We ran PET-OMat-S+D3(BJ) (machine-learned potential) on the zinc selenide ZnSe (space group C2) and found that its cell volume per atom is 20.4 Å3/atom. When ZnSe (F-43m) is measured, the volume is 22.55 Å³/atom (diffraction).

We ran DFT (r2SCAN) on a (110) slab of Mn-Fe-Ni compound MnFe<sub>2</sub>Ni<sub>3</sub> (space group C2/m) (9.3 Å thick) and found that its ⟨d<sub>NN</sub>⟩ is 2.391 angstrom, its slab thickness d between the centres of the outermost atoms is 8.825 angstrom and its minimum interatomic distance is 2.283 angstrom.

When the lanthanum platinum gallium germanide La<sub>2</sub>Pt<sub>2</sub>Ga<sub>3</sub>Ge<sub>3</sub> (space group C2) is calculated with MS0, the computed band-gap energy is 0.00 eV.

When the (100) surface of MgSO4 (space group I-4) (5.2 Å film) is calculated with DFT (PBEsol), the surface energy γ is 0.28 J m-2.

When a (001) slab of potassium thallium chloride KTlCl<sub>4</sub> (space group I4<sub>1</sub>/a) (15.1 Å thick) is calculated with DFT (PBEsol), the CBM depth below vacuum is 5.24 eV.

When the Ti-Ni-Al compound TiNi<sub>2</sub>Al<sub>5</sub> (space group I4/mmm) is calculated with PET-OMat-S (machine-learned potential), the minimum optical phonon frequency ω<sub>min</sub> at the Γ point (imaginary modes negative) is 159.5 1/cm.

When Zr<sub>Ta</sub> in Ta-W-Ru compound Ta<sub>4</sub>WRu<sub>3</sub> (space group I4/mmm) (substituted fraction x = 1/16) is calculated with HISS, the near-Fermi-level density of states (DOS, window half-width ≈ 0.4 eV) is 0.414 states/eV per atom.

We ran rVV10 on neutral Ti<sub>Te</sub> in titanium telluride TiTe (space group P4/nmm) (32-atom supercell, Ti-rich conditions) and found that its formation energy is 1.21 eV.

We ran hybrid DFT (HSE06) on Sb<sub>2</sub>AsS<sub>2</sub> (space group C2/m) and found that its computed largest energy gap near the Fermi level is 0.653 eV and its computed HOMO-LUMO gap is 0.653 eV.

We ran BEEF-vdW on Pt2Co5Al7 (space group P2/m) and found that its net magnetization is 0.19 μB per atom.

When the (11-20) surface of Y2TeS (space group P63/mmc) (10.0 Å film) is calculated with r2SCAN+SOC, the computed band-gap energy is 0.00 eV.

When neutral N<sub>i</sub> in Ti-Ir-In compound TiIr<sub>2</sub>In (space group I4/mmm) (pure-element reservoirs, 32-atom supercell) is calculated with DFT (r2SCAN), the formation energy is 1.75 eV.

We ran TASK on a two-dimensional crystal of barium bismuth oxide BaBi<sub>2</sub>O<sub>4</sub> (space group R-3m) (3-layer slab) and found that its computed band-gap energy is 3.68 eV.

We ran DFT-LDA on the (10-11) surface of ScVO3 (space group R-3) (8.5 Å film) and found that its near-Fermi-level density of states (DOS, window half-width ≈ 0.2 eV) is 0.513 states/eV per atom, its degree of spin polarisation around E<sub>F</sub> is 99.60 % and its largest local spin magnetic moment μ<sub>spin</sub> is 1.814 μ_B.

When a (101) slab of Fe-Ir-Ga compound FeIr<sub>3</sub>Ga<sub>2</sub> (space group P4/mmm) (5.7 Å thick) is calculated with DFT (PBEsol), the net magnetization is 0.62 μB per atom.

When a (110) slab of indium nickel germanide InNiGe (space group F-43m) (4.2 Å thick) is calculated with DFT (PBEsol), the work function is 4.47 eV.

When the cobalt silicide Co<sub>3</sub>Si (space group Cmcm) is calculated with r2SCAN+SOC, the computed band-gap energy is 0.00 eV. In experiments on Co3Si (phase not stated), the band gap is 0 eV (metallic, no gap).

We ran DFT (PBEsol) on Sn<sub>3</sub>Ge<sub>7</sub>Si<sub>2</sub> (space group Cm) (remark: doubtful: the average over energy may be far from the value at the Fermi level itself, and can even change the other way) and found that its near-Fermi-level density of states (DOS, window half-width ≈ 0.4 eV) is 0.068 states/eV per atom.

When the (110) surface of PdAu8 (space group I4/mmm) (18.2 Å film) is calculated with hybrid DFT (HSE06), the work function is 5.09 eV.

When Nb<sub>Ti</sub> in titanium iron carbide TiFe<sub>3</sub>C (space group Pm-3m) (substituted fraction x = 1/8) is calculated with DFT (PBEsol), the substitutional energy is 0.64 eV.

We ran DFT (r2SCAN) on neutral V<sub>K</sub> (site 1 of 2) in potassium zirconium niobium oxide K<sub>3</sub>ZrNb<sub>2</sub>O<sub>9</sub> (space group P-3m1) (30-atom host supercell) and found that its near-Fermi-level density of states (DOS, window half-width ≈ 0.4 eV) is 0.469 states/eV per atom.

When a two-dimensional crystal of nickel oxide NiO<sub>2</sub> (space group P6<sub>3</sub>mc) (4-layer slab) is calculated with optPBE-vdW, the m<sub>e</sub>* is 0.84 mₑ.

We ran DFT (r2SCAN) on a (10-10) slab of Ti-In-Al compound Ti<sub>3</sub>In<sub>3</sub>Al<sub>2</sub> (space group P-62m) (6.4 Å thick) and found that its near-Fermi-level density of states (DOS, window half-width ≈ 0.2 eV) is 0.837 states/eV per atom.

We ran WC on a (110) slab of W-Ir compound WIr (space group P4/mmm) (11.7 Å thick) and found that its work function is 4.84 eV.